First-principles data

| compound | symmetry | system | experimental value | functional | remark | result |
|---|---|---|---|---|---|---|
| rhombohedral RbCsKCu₃P₂ | R3̄m | 2 + 2 superlattice | - | DFT (PBEsol) | - | hole effective mass mh* harmonically averaged over directions 1.075 mₑ; polycrystalline shear modulus in the Voigt-Reuss-Hill approximation 9.63 GPa; polycrystalline Young's modulus (Hill) 25.74 GPa; elastic modulus C11 40.43 GPa; elastic modulus C12 13.96 GPa; elastic modulus C13 20.37 GPa |
| tetragonal BaSrCu₆Si₂ | P4̄m2 | 1 + 1 superlattice | - | SevenNet-0 (machine-learned potential) | - | mean atomic volume 18.6 Å³ per atom |
| NbAu4Ag | P4/mmm | - | - | r2SCAN meta-GGA | - | formation energy -0.11 eV per atom |
| tetragonal ordered Mg₀.₅Zn₀.₅O | P4/mmm | 1 + 1 superlattice | - | PET-OMat-S (machine-learned potential) | - | mean atomic volume 9.9 Å³ per atom |
| orthorhombic BaSrMgZnN | Pmmm | 1 + 1 superlattice | - | HSE06 hybrid DFT | - | average DOS within approximately ±0.4 eV of the Fermi level 0.568 states/eV per atom |
| rhombohedral ordered Mo₁.₅W₁.₅Ge | R3̄ | 2 + 2 superlattice | - | PET-MAD-S 1.6 (machine-learned potential) | - | bulk modulus 218 GPa |
| hexagonal neodymium sesquioxide | - | - | ordered moment = 1.87 μB (for Nd, give or take 0.1, at 0.28 K, by neutron diffraction, on a polycrystal) | WC | - | maximum local spin moment 2.972 μ_B |
| monoclinic RbGdSeS | P2/m | - | - | r2SCAN meta-GGA | doubtful: it includes the strain energy of another functional's geometry | formation energy -2.05 eV per atom |
| LaPt2Ga2 | P4/nmm | - | - | v2-sregTM | - | average DOS within approximately ±0.4 eV of the Fermi level 0.664 states/eV per atom |
| orthorhombic Cu₃Ag₃Sn₂ | Pmm2 | 1 + 1 superlattice | - | r2SCAN meta-GGA | - | mean separation ⟨d⟩ between silver and its 12 closest neighbors 2.875 Å |
| tetragonal ordered Hf₀.₅Ti₀.₅Pd₃ | P4/mmm | 1 + 1 superlattice | - | r2SCAN meta-GGA | - | mean atomic volume 15.3 Å³ per atom |
| Ba2SrMgSe2S2 | P2/m | 2 + 2 superlattice | - | HSE06 hybrid DFT | - | effective mass of electrons 0.44 mₑ |
| monoclinic MgHfNbC | P2/m | 1 + 1 superlattice | - | OFR2 | - | formation energy -0.45 eV per atom |
| Cs6TeSe5 | P31m | - | - | r2SCAN meta-GGA | - | formation energy -1.13 eV per atom |
| trigonal LaScAg₂Cd₂P₄ | P3m1 | 1 + 1 superlattice | - | WC | - | effective mass of electrons 0.46 mₑ |
| D022 NbAl3 | I4/mmm | - | - | PET-OMAD-S (machine-learned potential) | - | mean atomic volume 15.7 Å³ per atom |
| orthorhombic Co₂PtPdCuSi | Pmm2 | 3 + 3 superlattice | - | DFT (PBEsol) | - | mean separation ⟨d⟩ between copper and its 8 closest neighbors 2.407 Å |
| monoclinic Sc₂AlGaN₄ | Pm | 2 + 2 superlattice | - | r²SCANh | - | threshold energy for strong absorption (10 per micrometer) 4.758 eV; optical reflectivity at a wavelength of 589 nm 17.95 %; n at 589 nm 2.470; extinction coefficient κ (λ = 589 nm) 0.000; n at 193 nm 3.220; extinction coefficient κ (λ = 193 nm) 1.776 |
| tetragonal calcium bromide chloride (CaBrCl) | P4̄2₁m | 2 + 2 superlattice | - | DFT (PBEsol) | - | average ε∞ 3.055; directionally averaged long-wavelength refractive index 1.748; optical birefringence (extraordinary minus ordinary) 0.025 |
| monoclinic HfMoTa₂O₈ | P2/m | 1 + 1 superlattice | - | HSE06+D3(BJ) | - | calculated electronic band gap 1.25 eV |
| tetragonal NbMoWAl | P4/mmm | 1 + 1 superlattice | - | PET-MAD-S 1.6 (machine-learned potential) | - | mean atomic volume 15.9 Å³ per atom |
| hexagonal CoMoAs₂ | P6₃/mmc | - | - | MACE-MPA-0 (machine-learned potential) | - | polycrystalline shear modulus in the Voigt-Reuss-Hill approximation 88.63 GPa; polycrystalline Young's modulus (Hill) 228.4 GPa; elastic modulus C11 248.0 GPa; elastic modulus C12 116.3 GPa; elastic modulus C13 145.0 GPa; elastic modulus C33 347.7 GPa |
| tetragonal Ca₆SnGeO₂ | P4/mmm | 1 + 1 superlattice | - | SevenNet-l3i5+D3(BJ) (machine-learned potential) | - | mean atomic volume 21.3 Å³ per atom |
| orthorhombic NbVFe | Pmmn | 2 + 2 superlattice | - | r2SCAN meta-GGA | - | bulk modulus 217 GPa |
| monoclinic FeCo₂Ni₂Pt | Cm | 2 + 2 superlattice | - | DFT (PBEsol) | doubtful | average DOS within approximately ±0.4 eV of the Fermi level 1.053 states/eV per atom; DOS spin polarization near EF -45.39 % |
| orthorhombic PdAl | Pnma | - | - | optB88-vdW | - | average DOS within approximately ±0.4 eV of the Fermi level 0.263 states/eV per atom |
| monoclinic MnZnMo₂O₈ | P2 | 1 + 1 superlattice | - | DFT (PBEsol) | - | maximum local spin moment 3.697 μ_B |
| tetragonal MoAu₃ | I4/mmm | - | - | r2SCAN meta-GGA | - | average DOS within approximately ±0.4 eV of the Fermi level 0.692 states/eV per atom; DOS spin polarization near EF 26.69 %; maximum local spin moment 2.292 μ_B |
| trigonal Ti₄ZnGaN₂ | P3̄m1 | 2 + 2 superlattice | - | DFT (PBEsol) | - | formation energy -1.26 eV per atom |
| PbAt₂ | - | 2D slab, two layers, turned 180°, At over At | - | r²SCAN+rVV10 | - | interlayer binding energy of the bilayer 0.115 J/m² |
| orthorhombic dicobalt carbide (Co₂C) | Pnnm | - | volume = 9.38 Å³/atom (diffraction) | DFT (PBEsol) | - | mean atomic volume 8.8 Å³ per atom |
| ScGaNb2O8 | P-1 | 2 + 2 superlattice | - | r2SCAN meta-GGA | - | mean atomic volume 11.2 Å³ per atom |